Calculated properties

Formula; Space group; Case; observed; Method; Volume [Å³/atom]
LiBiO3; R-3; -; -; MACE-MPA-0 (machine-learned potential); 13
TiNbN2; P4/mmm; uniaxially strained by -0.5% along [110]; -; rev-vdW-DF2; 10
PbGePAs; R3m; -; -; DFT (LDA); 28
Al3SbAs2; P3m1; -; -; DFT-PBE; 26
TiO2(B); -; biaxially strained by +3% in the (001) plane; unstrained TiO2 (P42/mnm): volume 10.41 Å³/atom (diffraction); Buckingham (force field); 12
InBNP; P3m1; -; -; DFT-PBE; 14
NiCo3Si4; R3; -; -; GFN1-xTB (tight binding); 12
wurtzite MgO; P63mc; -; MgO (Fm-3m): volume 9.33 Å³/atom (298 K, diffraction); DFT-r2SCAN; 12